Simulation summary

formula  symmetry  case  functional  remark  result  experiment
ordered K0.2Na0.8I  Immm  -  PBEsol  -  transverse elastic wave velocity in the polycrystal 1.502 km s⁻¹; elastic-constant Debye temperature T_D 152.4 K  -
Ag2CaSiS4  Pmn2_1  -  r2SCAN  -  E_f -0.95 eV per atom  -
PtInPb  P4/nmm  on the lattice of PtAlIn  r2SCAN  -  avg. NN distance r_NN 2.650 angstrom; average distance from the Pb site to its 4 nearest neighbors 2.718 angstrom  -
EuCuSF  P4/nmm  +1% uniaxial strain along [001]  LDA  -  maximum local spin moment 6.739 μB  -
Pb5S2I6  C2/m  -  HSE06  -  calculated band-gap energy 2.46 eV  band gap 1.73 eV (diffuse reflectance)
TaMoWReSe8  Pmm2  -  OFR2  doubtful: it includes the strain energy of another functional's geometry  E_f -0.60 eV per atom  -
Nb3Co2NiSi3  P3m1  -  LDA  -  density of states within about 0.2 eV of the Fermi energy 0.444 states/eV per atom  -
CuS2C2O6H6  P-1  -  LDA  -  maximum local spin moment 0.000 μB  -
Cs2NaMnClF5  I4mm  -  PET-OMat-S+D3(BJ) (machine-learned potential)  -  single-crystal elastic constant C11 57.57 GPa; single-crystal elastic constant C12 2.68 GPa; single-crystal elastic constant C13 11.85 GPa; single-crystal elastic constant C33 66.39 GPa; single-crystal elastic constant C44 -47.18 GPa  -
Cu9In2Ge  P4/mmm  +2% biaxial strain in the (110) plane, other dimensions held  r2SCAN+SOC  -  density of states within about 0.4 eV of the Fermi energy 0.304 states/eV per atom; strain-induced change in total energy 9.627 meV per atom; mean biaxial stress (tension positive) 5.431 GPa  -
TaPt2Pd  Pmmn  -0.8% biaxial strain in the (001) plane  vdW-DF-C09  -  density of states within about 0.2 eV of the Fermi energy 0.418 states/eV per atom  -
CrHgO2  R-3m  spins up-down-up-down  r2SCAN  -  density of states within about 0.4 eV of the Fermi energy 0.552 states/eV per atom; maximum local spin moment 2.466 μB; relative energy (ferromagnetic start = 0) 103.8 meV per Cr atom  -
hcp Pd  -  -  PET-OMat-S (machine-learned potential)  -  total energy with respect to the body-centered cubic phase -11.77 meV per atom  -
ordered Mg0.5Cd0.5Se  P-4m2  -  PBEsol  -  modulus of rigidity (Hill average) 15.12 GPa; Young's modulus (Voigt–Reuss–Hill average) 41.22 GPa; single-crystal elastic constant C11 76.12 GPa; single-crystal elastic constant C12 31.63 GPa; single-crystal elastic constant C13 44.16 GPa  -
Li2MnSiSe4  I-42m  -  PBEsol  doubtful  cell length c 11.60 angstrom  -
H-type La2Si2O7  -  -  PBEsol  -  static relative permittivity 15.0  -
SrPtH4  Immm  +3.38% shear strain between [001] and [100]  r2SCAN  -  electron effective mass m* 0.30 mₑ  -
ordered MgSe0.125Te0.875  Fmm2  -0.75% biaxial strain in the (100) plane  TASK  -  direction-averaged hole mass m_h (harmonic mean) 0.596 mₑ  -
ZrRhGa  P-62m  -  r2SCAN+SOC  -  density of states within about 0.2 eV of the Fermi energy 0.564 states/eV per atom  -
C18H12N2Se2  P-1  at 2 GPa  LDA  -  calculated band-gap energy 0.00 eV  -
Ru2AgNiAl4  P4mm  -  optB88-vdW  -  E_f -0.53 eV per atom  -
Cd2SnS2Te  P3m1  -  PET-MAD-S 1.6 (machine-learned potential)  -  single-crystal elastic constant C44 19.96 GPa; Voigt-Reuss-Hill Poisson ratio ν_VRH 0.346; longitudinal sound velocity v_l (polycrystalline) 3.628 km s⁻¹; transverse elastic wave velocity in the polycrystal 1.760 km s⁻¹; elastic-constant Debye temperature T_D 204.0 K  -
MgNi2Ga  P4_2/mmc  -  MACE-MPA-0 (machine-learned potential)  -  mean atomic volume 13.2 Å^3/atom  -
ordered FeSn1.25Si0.75  C2  -  PBEsol  -  density ρ 6.795 g/cc; avg. NN distance r_NN 2.348 angstrom; cell length a 10.35 angstrom; length of lattice vector b 8.652 angstrom; cell length c 6.053 angstrom; cell angle beta (conventional cell) 125.6 °  -
B4N2PSb  Cm  -2% biaxial strain in the (100) plane  LDA  -  density of states within about 0.2 eV of the Fermi energy 0.114 states/eV per atom  -
MnNiZn6  I4/mmm  at 12 GPa  OFR2  -  density of states within about 0.4 eV of the Fermi energy 0.342 states/eV per atom; maximum local spin moment 2.474 μB  -
RaSr2PdO5  Immm  -0.8% uniaxial strain along [010]  v2-sregTM  -  density of states within about 0.2 eV of the Fermi energy 0.253 states/eV per atom  -
Co2Al3  I4/mmm  at 1.5 GPa  r2SCAN  -  calculated band-gap energy 0.00 eV  -
ordered In0.8Al0.2P0.2As0.8  Imm2  -  r2SCAN  -  transverse elastic wave velocity in the polycrystal 2.539 km s⁻¹; elastic-constant Debye temperature T_D 281.9 K  -
YInOS2  P4/nmm  -  HSE06  -  calculated band-gap energy 2.27 eV  -
TlInBiH  P3m1  -  TASK  -  direction-averaged hole mass m_h (harmonic mean) 0.295 mₑ  -
ScNiO3  R3c  -  r2SCAN  -  density of states within about 0.2 eV of the Fermi energy 0.141 states/eV per atom; spin polarization near the Fermi level 100 %; modulus of rigidity (Hill average) 71.25 GPa; Young's modulus (Voigt–Reuss–Hill average) 189.4 GPa; single-crystal elastic constant C11 314.9 GPa; single-crystal elastic constant C12 180.5 GPa  -